Computed values

Compound  Symmetry  Case  Functional  Result  measured
ScIrTe(110) surface  F-43m  -  DFT-r2SCAN  adsorption energy of the undissociated CH4 molecule with the r²SCAN meta-GGA -0.21 eV  -
Sr2ZrGeO6  I4/m  -  SCAN  magnetic moment per atom 0.00 Bohr magnetons per atom  -
NiAs-type TiAs  P63/mmc  O interstitial (O_{i})  DFT-r2SCAN  interstitial oxygen binding energy 1.48 eV; excess volume of the cell with one added O atom over the pristine cell 7.3 Å^3; total magnetic moment of the cell with one extra O atom relative to the pristine cell 0.00 μB  -
CaMnAlO4  Pnma  -  DFT-r2SCAN  mean atomic volume 12.3 A^3/atom  -
CsLa2AgTe4  Cmcm  -  r2SCAN+rVV10  density ρ 5.74 g/cm3; decomposition energy (negative if stable) 1 meV per atom; cohesion energy 4.30 eV/atom  -
LiCaPtIn  Cmc21  -  DFT-r2SCAN  mean atomic volume 21.8 A^3/atom  -
AgBi23Al8O48  Pm  -  r2SCANh  magnetic moment per atom 0.00 Bohr magnetons per atom  -
rock-salt SnTe  Fm-3m  -  r2SCAN+rVV10  mean atomic volume 31.7 A^3/atom  volume 31.45 Å³/atom (diffraction)
TiV2O4(OH)2  P21/c  -  r2SCAN+U  E_f -2.33 eV/atom  -
La2OsSe  R-3m  -  DFT-r2SCAN  G 34 GPa; Young modulus 88 GPa  -
Bi2CdGeS6  Pmn21  -  DFT-HSE06  calculated band gap 2.62 eV  -
Li7MgBi(20-21) surface  P3m1  -  r2SCAN+rVV10  surface energy γ 0.63 J m⁻²  -